Ba2ZrSnO6 [P4/mmm, tetragonal]; HSE06@PBE; computed minimum direct band gap: 5.433 eV [experimental value: BaZr0.5Sn0.5O3 (alloy, Pm-3m): band gap = 4.2 eV (UV-vis diffuse reflectance at room temperature)]
ordered SnS1.5Se0.5 [P3m1, trigonal], (0001) plane strained biaxially by -1%; PBE0@PBE; computed minimum direct band gap: 2.470 eV
Cs2Se3 [Cmc21, orthorhombic]; HSE06@PBE; computed minimum direct band gap: 1.658 eV
molybdenum disulfide, two-dimensional crystal, +1.5% in-plane uniaxial strain perpendicular to the shortest lattice vector; HSE06; computed minimum direct band gap: 2.075 eV
ordered HfS1.5Se0.5 [P3m1, trigonal]; LDA; computed minimum direct band gap: 1.222 eV
zinc-blende indium phosphide [F-43m, cubic]; PBE0@PBE; computed minimum direct band gap: 1.736 eV [experimental value: band gap = 1.35 eV (300 K)]
ordered LiTa0.5Nb0.5O3 [R3, rhombohedral], (0001) plane strained biaxially by +1.5%; PBE; computed minimum direct band gap: 3.528 eV
PbZnSe2 [P-6m2, hexagonal]; r2SCAN+rVV10; computed minimum direct band gap: 0.555 eV
GaAl2As3 [Imm2, orthorhombic]; GLLB-SC; computed minimum direct band gap: 2.563 eV
3R-copper aluminum oxide; PBEsol; computed minimum direct band gap: 2.492 eV
ε-iron monosilicide, uniaxial strain ε = -4.5% along [111]; r²SCAN; computed minimum direct band gap: 0.300 eV [experimental value: unstrained FeSi (cubic FeSi (B20), P213): smallest direct gap = 0.07 eV (single crystal, 7 K, spectroscopic ellipsometry)]
Si5P6O25 [R-3, rhombohedral], (0001) plane strained biaxially by +1.2%; PBE; computed minimum direct band gap: 5.511 eV
BiCl3 [Pm-3m], +2% biaxial strain in the (001) plane; LDA; computed minimum direct band gap: 1.055 eV
tungsten disulfide, two-dimensional crystal, -0.5% in-plane biaxial strain; HSE06; computed minimum direct band gap: 2.498 eV
Si3Ge2Sn [Imm2, orthorhombic]; r²SCAN; computed minimum direct band gap: 0.292 eV
ordered In0.5Ga0.5P [P3m1, trigonal], (0001) plane strained biaxially by +0.8%; PBEsol; computed minimum direct band gap: 0.549 eV [experimental value: unstrained In0.5Ga0.5P (alloy, F-43m): band gap = 1.9 eV (298 K, direct, random alloy (disordered Ga/In))]
rock-salt lithium bromide [Fm-3m, cubic]; LDA; computed minimum direct band gap: 5.250 eV [experimental value: band gap = 7.6 eV]
NaCl-type potassium iodide; rSCAN; computed minimum direct band gap: 4.500 eV [experimental value: band gap = 6.3 eV (direct)]
W3MoS8 [Pmm2]; GLLB-SC; computed minimum direct band gap: 1.877 eV [experimental value: Mo0.25W0.75S2 (alloy, P63/mmc): optical gap = 1.9 eV (1 layer, reflectance contrast at room temperature)]
RbBe2BO3F2 [R32, rhombohedral]; PBE; computed minimum direct band gap: 5.947 eV [experimental value: optical gap = 8.18 eV (UV absorption edge)]
ordered MoS0.25Se0.25Te1.5 [Pm, monoclinic], uniaxial strain ε = +0.5% along [010]; HSE06@PBE; computed minimum direct band gap: 1.129 eV
InAlPSb [Pmm2]; GW (G0W0@PBE); computed minimum direct band gap: 0.576 eV
Rb2CaHfSe4 [C2/m], +2.4% uniaxial strain along [100]; HSE06@PBE; computed minimum direct band gap: 1.952 eV
ZnSnO3 [C2/m], -1% uniaxial strain along [010]; PBE; computed minimum direct band gap: 0.810 eV [experimental value: unstrained ZnSnO3 (R-3): band gap = 3.7 eV (powder, optical absorption)]
strontium titanate [P4mm, tetragonal]; LDA; computed minimum direct band gap: 2.203 eV [experimental value: SrTiO3 (Pm-3m): smallest direct gap = 3.85 eV (spectroscopic ellipsometry at room temperature)]
Zr4N4SO [Cm, monoclinic], fixed Ti4N4SO cell; HSE06 (remark: doubtful: a control may not isolate what it is meant to, or may not be quite as described); computed minimum direct band gap: 3.667 eV
sodium niobate [Pm-3m, cubic]; HSE06; computed minimum direct band gap: 3.828 eV [experimental value: NaNbO3 (Pbcm): smallest direct gap = 4.45 eV (295 K, spectroscopic ellipsometry)]
germanium diselenide, two-dimensional crystal, fixed GeS2 cell; HSE06; computed minimum direct band gap: 1.820 eV
omeiite (OsAs2) [Pnnm]; LAK; computed minimum direct band gap: 1.231 eV
AlBP2 [P-6m2, hexagonal]; GW (G0W0@PBEsol); computed minimum direct band gap: 1.503 eV
sodium bismuth sulfide [R-3m, rhombohedral]; HSE06@PBE; computed minimum direct band gap: 2.253 eV [experimental value: NaBiS2 (alloy, Fm-3m): band gap = 1.4 eV (nanostructure, optical absorption)]
ZrWO5 [Pm]; HSE06@PBE; computed minimum direct band gap: 2.758 eV